formula  space group  case  method  remark  ω_max(Γ) [cm⁻¹]  observed
SnSb2S2Te2  -  sheet, -1% biaxial strain in its plane  PET-OMAD-S (machine-learned potential)  without LO-TO splitting  240  -
HfTiPb2O6  P4/mmm  -  SevenNet-l3i5+D3(BJ) (machine-learned potential)  without LO-TO splitting  745  -
hcp Mg  P63/mmc  at 8 GPa  r²SCAN  without LO-TO splitting  334  Mg (hcp, P63/mmc) at ambient pressure: highest zone-centre phonon = 7.23 THz (290 K, Γ3+ mode, from force-constant fit to measured phonon data)
ZnBeO2  P3m1  -  GGA-PBE  without LO-TO splitting  821  -
PdPtSi2  P21/m  -  PET-OMat-S (machine-learned potential)  without LO-TO splitting  387  -
WSnCu2O6  R-3  -  PET-OMat-S (machine-learned potential)  without LO-TO splitting  741  -
In2GaSbAs2  I-4m2  -  GGA-PBE  without LO-TO splitting  219  -
Ce2RuAlO6  I4/m  -  MACE-MPA-0 (machine-learned potential)  without LO-TO splitting  685  -
ZrTaNb4N6  P3m1  -  MACE-MPA-0 (machine-learned potential)  without LO-TO splitting  552  -
chalcopyrite copper indium diselenide  -  -  revPBE+D3  without LO-TO splitting  225  highest zone-centre phonon = 212 cm⁻¹ (unpolarised far-infrared reflectivity)
Sc3Y2N5  I4/mmm  -  PET-MAD-S 1.6 (machine-learned potential)  without LO-TO splitting  638  -
wurtzite SnC  P63mc  +0.75% biaxial strain in the (0001) plane  GGA-PBE  without LO-TO splitting  608  -
Zr2SiGe  Pmmm  -  DFT-LDA  without LO-TO splitting  333  -
CuAlSSe  R3m  -1.5% biaxial strain in the (11-20) plane  PET-MAD-S 1.6 (machine-learned potential)  without LO-TO splitting  531  -
t-hafnia  -  -  PET-OMat-S (machine-learned potential)  without LO-TO splitting  658  HfO2 (P21/c): highest zone-centre phonon = 773 cm⁻¹ (Raman scattering)
CaVO2Se  Amm2  -  CHGNet 0.3.0 (machine-learned potential)  without LO-TO splitting  492  -
InSnTe2  P4/mmm  +0.5% biaxial strain in the (001) plane  GGA-PBEsol  without LO-TO splitting  105  -
In2CuAgNi2  Amm2  -  MACE-MPA-0 (machine-learned potential)  without LO-TO splitting  225  -
4H-silicon carbide  P63mc  -  PET-OMat-S (machine-learned potential)  without LO-TO splitting  903  SiC (3-layer polytype, F-43m): highest zone-centre phonon = 795 cm⁻¹ (Raman)
GaTlSb2  P-4m2  -  GGA-PBEsol  without LO-TO splitting  195  -
Hg5Se4Te  I-4m2  uniaxial [001] strain of -2%  MACE-MPA-0 (machine-learned potential)  without LO-TO splitting  152  -
Ti2NbHfO8  Cm  -  SevenNet-l3i5 (machine-learned potential)  without LO-TO splitting  778  -
SnGeSiO6  P2  -  SevenNet-0 (machine-learned potential)  without LO-TO splitting  1063  -
HgPbS2  P3m1  -  DFT-LDA  without LO-TO splitting  278  -
sphalerite (zinc sulphide)  -  4 GPa  GGA-PBE  without LO-TO splitting  287  ZnS (F-43m) at ambient pressure: highest zone-centre phonon = 277 cm⁻¹ (Raman scattering at room temperature)
1T-platinum diselenide  -  -  rev-vdW-DF2  without LO-TO splitting  217  -
SnSc2CoO6  P-6m2  -  MACE-MPA-0 (machine-learned potential)  without LO-TO splitting  635  -
zinc telluride (ZnTe)  -  +2% (001) biaxial strain  GGA-PBE  without LO-TO splitting  184  unstrained ZnTe (zinc blende, F-43m): highest zone-centre phonon = 177 cm⁻¹ (single crystal, 300 K, off-resonance Raman)
TiWO5  Amm2  -  PET-OMat-S (machine-learned potential)  without LO-TO splitting  807  -
Ga2SeS  -  sheet  PET-OMAD-S (machine-learned potential)  without LO-TO splitting  332  -
W2Se3S  -  sheet, both in-plane lattice constants changed by -1%  Stillinger-Weber (force field)  without LO-TO splitting  456  -
BST50 (BaSrTi2O6)  Amm2  -1.2% (001) biaxial strain  rigid-ion Morse (force field)  doubtful; without LO-TO splitting  712  -